Simulation summary

Task: estimate the r2SCAN+rVV10 result for Ca₂IP (R3̄m).
Answer: theoretical band gap 1.90 eV

Task: estimate the HSE06 result for Ba2NiWO6 (Fm-3m).
Answer: theoretical band gap 4.61 eV
In experiments on it, the band gap is 3.2 eV (powder, UV-visible diffuse reflectance).

Task: estimate the an optimally tuned hybrid with spin-orbit coupling result for In₂O₇Ti₂ (Fd3̄m).
Answer: theoretical band gap 2.16 eV

Q: What does HSE06 give for BaAg2SnTe4 (I222)?
A: The theoretical band gap is 0.23 eV.

Task: estimate the r2SCAN result for U3Fe2Si7 (Cmmm).
Answer: theoretical band gap 0.00 eV

Task: estimate the HSE06 result for In₃Na₃O₈Pt (R3̄m).
Answer: theoretical band gap 3.53 eV

Task: estimate the HSE06 result for KCuTiTe3 (Cmcm).
Answer: theoretical band gap 0.00 eV

Q: What does r2SCAN+rVV10 give for La2PI2 (P-3m1)?
A: The theoretical band gap is 0.00 eV.

Task: estimate the HSE06 result for Cl₂Cs₂F₂Hg (I4/mmm).
Answer: theoretical band gap 3.71 eV

Q: What does r2SCAN+rVV10 give for RuTe₃V (P2₁/m)?
A: The theoretical band gap is 0.00 eV.

Q: What does r2SCAN+U give for Hf2TiO6 (C2/m)?
A: The theoretical band gap is 2.99 eV.

Q: What does HSE06 give for SSe₂Sm₂ (Pnma) (remark: 4f levels left out)?
A: The theoretical band gap is 1.07 eV.

Q: What does PBE0 give for KMg₁₆O₂₄Sr₇ (Cm)?
A: The theoretical band gap is 1.71 eV.

Q: What does r2SCAN+rVV10 give for Ge₆O₈Si (F4̄3m)?
A: The theoretical band gap is 2.66 eV.

Q: What does r2SCAN give for Ba(O₂)₂ (barium superoxide) (C2/c)?
A: The theoretical band gap is 0.00 eV.

Task: estimate the r2SCANh result for As₇In₈NiS₃₂ (C2).
Answer: theoretical band gap 1.09 eV